formula	symmetry	system	method	remark	electron affinity (EA) [eV]	lab value
LiCaMgSiN3	C2/m	(110) surface, ending in N over LiCa, from the bulk band edges	HSE	-	-0.02	-
double perovskite Sr2YTaO6(001) surface	-	terminated by O over 2 Sr, from the bulk band edges	r²SCAN	-	0.09	-
thortveitite-type Mn2P2O7(11-1) surface	C2/m	terminated by a half layer of O over O and Mn, from the bulk band edges	r²SCAN+U	-	2.46	-
LiBaSb(0001) surface	P63/mmc	terminated by a half layer of Ba over LiSb, from the bulk band edges	HSE	The ionisation energy lies outside the usual range, so it may be wrong	0.47	-
Cs3Nb2Cl9	P63/mmc	(10-10) surface, ending in half a plane of CsCl over 2 Cl, CsNb, Cl, 2 Cl, Cl, CsNb, 2 Cl and CsCl, from the bulk band edges	HSE	-	3.22	-
chalcopyrite CuGaSe2(102) surface	-	terminated by CuGaSe2 over CuGaSe2, from the bulk band edges	HSE	-	4.24	CuGaSe2 (I-42d): electron affinity 4 eV
spinel ZnGa2O4(110) surface	Fd-3m	terminated by a half layer of O over a half layer of Ga, a half layer of O and ZnGaO2, from the bulk band edges	r²SCAN	-	4.51	-
Er3CuSnS7(10-10) surface	P63	terminated by S over S and Er, from the bulk band edges	HSE	4f levels left out	3.72	-
Bi2AlSe2BrCl4(101) surface	P-1	terminated by a half layer of Br over Cl, from the bulk band edges	r²SCAN+rVV10	-	5.17	-
BaSr3O4	Cmmm	(010) surface, ending in BaSrO2 over Sr2O2, from the bulk band edges	HSE	-	-0.32	-
CaSiN2(001) surface	Pbca	terminated by N over CaSi, N, N, CaSi, N, N and CaSi, from the bulk band edges	r²SCAN	-	0.63	-
Ag2TeO4(001) surface	C2/c	terminated by a half layer of Ag over O, from the bulk band edges	HSE	-	5.36	-
YCuSe2(201) surface	C2/m	terminated by CuSe over Y, from the bulk band edges	r²SCAN	-	3.24	-
GeF2(211) surface	Pnma	terminated by a half layer of F over F, a half layer of Ge, a half layer of F and F, from the bulk band edges	r²SCAN+rVV10	-	3.23	-
monoclinic InSe(001) surface	C2/m	terminated by Se over In, from the bulk band edges	HSE	-	4.08	InSe (layered, R3m): electron affinity 4.45 eV (few layers)
NaAlI4(010) surface	Pnma	terminated by a half layer of I over NaAlI2, from the bulk band edges	r²SCAN+rVV10	-	2.89	-
Y3ScO6(14-50) surface	R-3	terminated by O over Y3O5, from the bulk band edges	HSE	-	-0.32	-
AgGaSeS	I212121	(011) surface, ending in S over Ga, from the bulk band edges	HSE	-	4.55	-
CdZnSeS(10-12) surface	P3m1	terminated by a half layer of Cd over S, from the bulk band edges	r²SCAN	-	4.69	-
57R-SiC	R3m	(10-14) surface, ending in Si (out of Si2C) over half a plane of C, Si (out of SiC2), C, half a plane of Si4C4, Si, SiC, C (out of SiC), Si (out of SiC), C, Si3C4 (out of Si4C4) and Si, from the bulk band edges	HSE	-	3.26	SiC (4H, P63mc): electron affinity 3.7 eV
AgAlSeS(010) surface	Cc	terminated by S over Al, from the bulk band edges	HSE	-	3.93	-
ZnInCrS4(121) surface	Imma	terminated by a half layer of S over a half layer of Cr, a half layer of S and S, from the bulk band edges	r²SCAN	-	4.89	-
12R-Cs2NaAlF6(0001) surface	-	terminated by a half layer of Na over Cs, from the bulk band edges	r²SCAN	-	-1.41	-
BaGeSiS4(001) surface	P21/m	terminated by 2 S over BaGeSi, from the bulk band edges	HSE	-	2.65	-
Ta2Mo2O11(0001) surface	R-3m	terminated by O over Mo, from the bulk band edges	HSE	-	5.70	-
Rb5InPb8(0001) surface	R-3m	terminated by a half layer of Rb over Pb, from the bulk band edges	HSE	-	1.80	-
Ba2RuH6(111) surface	Fm-3m	terminated by Ba over 3 H, from the bulk band edges	r²SCAN	-	0.75	-
Ba2InAlSe5(010) surface	Cmc21	terminated by Se over Se and Al, from the bulk band edges	HSE	-	4.29	-
BaCuSi2P3(001) surface	P21/m	terminated by Ba over 2 P, from the bulk band edges	HSE	-	1.06	-
CaCl2·6H2O	P321	(0001) surface, ending in Cl over 3 H, from the bulk band edges	r²SCAN+rVV10	-	3.08	-
Sn3(P2O7)2(11-1) surface	P21/c	terminated by O over SnO, P and SnO, from the bulk band edges	HSE	-	2.81	-
R-phase BiFeO3(11-20) surface	-	terminated by O over O and O, from the bulk band edges	HSE	-	3.86	-